Compound; Space group; Case; Functional; Calculated band gap [eV]; lab value
L10 PdPt; -; 1 + 1 superlattice; DFT (PBEsol); 0.00; -
ordered GaAs0.5P0.5; P-4m2; -; GW (G0W0@PBE); 1.55; GaAs0.5P0.5 (alloy, F-43m): band gap = 2.0 eV (300 K)
GeSSb2Te3; -; sheet; r2SCAN meta-GGA; 0.45; -
OTl2; -; sheet, two layers, parallel, Tl over Tl; PBE+D3(BJ); 0.49; -